| formula | space group | system | measured | method | remark | average volume per atom [Å³ per atom] |
|---|---|---|---|---|---|---|
| rhombohedral Bi3SbTe6 | R-3m | - | - | rev-vdW-DF2 | - | 34.2 |
| monoclinic Rb2AgTlF6 | C2/m | - | - | PET-OMAD-S (machine-learned potential) | - | 18.0 |
| cubic CaCrO3 | - | - | - | SCAN+rVV10 | not the ground state | 10.6 |
| Rb2BaZn2S4 | P1 | - | - | r2SCAN meta-GGA | - | 29.0 |
| Mo4AlGeC2 | P-6m2 | -1.2% biaxial strain in the (10-10) plane | - | DFT (PBEsol) | - | 12.9 |
| rhombohedral SrAu3 | R-3m | - | - | DFT (PBEsol) | - | 23.4 |
| EuAg2GeSi | I4mm | - | - | DFT (PBEsol) | - | 19.2 |
| Ga6AlP3As4 | Imm2 | - | - | PET-MAD-S 1.6 (machine-learned potential) | - | 21.7 |
| monoclinic ordered Ta8Al0.5Ga0.5 | C2/m | at 7.5 GPa | - | MACE-MPA-0 (machine-learned potential) | - | 17.3 |
| tetragonal Hf2Ti2MoIr3 | I-4m2 | -0.5% biaxial strain in the (001) plane | - | PET-MAD-S 1.6 (machine-learned potential) | - | 16.2 |
| monoclinic Co4NiCu5 | Cm | +1.2% biaxial strain in the (100) plane | - | DFT (PBEsol) | - | 11.0 |
| monoclinic C5H5NO3S | P2_1/c | at 6 GPa | C5H5NO3S (P21/c) at ambient pressure: volume 10.26 Å³/atom (298 K, diffraction) | rVV10 | - | 8.2 |
| orthorhombic Ca4NiAu3 | Pmm2 | - | - | DFT (PBEsol) | - | 23.8 |
| Zn4In2AsPN8 | Pm | - | - | PET-OMat-S (machine-learned potential) | - | 12.3 |
| MnPd11 | Immm | -0.8% biaxial strain in the (001) plane | - | DFT (PBEsol) | not the ground state | 14.4 |
| orthorhombic CuC2N3 | Pnma | at 4 GPa | - | r2SCAN meta-GGA | - | 11.4 |
| tetragonal scheelite LuNbO4 | - | +2.4% biaxial strain in the (001) plane | - | r2SCAN meta-GGA | - | 12.3 |
| triclinic CuGeF6 | P-1 | - | - | SevenNet-l3i5 (machine-learned potential) | - | 12.6 |
| tetragonal Ta2Ni3 | P4/nmm | - | - | SevenNet-l3i5 (machine-learned potential) | - | 13.6 |
| tetragonal RuO2 | P4_2/mnm | - | volume 10.46 Å³/atom (diffraction) | r2SCAN meta-GGA | - | 10.4 |
| tetragonal Fe6CoPt2Ni | P4mm | - | - | r2SCAN meta-GGA | - | 12.5 |
| hexagonal Sc6CoSe2 | P-62m | - | - | r2SCAN meta-GGA | - | 19.5 |
| OsNi4 | Immm | - | - | PET-OMat-S (machine-learned potential) | - | 11.6 |
| hcp Ti | - | +1% biaxial strain in the (11-20) plane | unstrained Ti (P63/mmc): volume 17.66 Å³/atom (diffraction) | DFT (PBEsol) | - | 16.8 |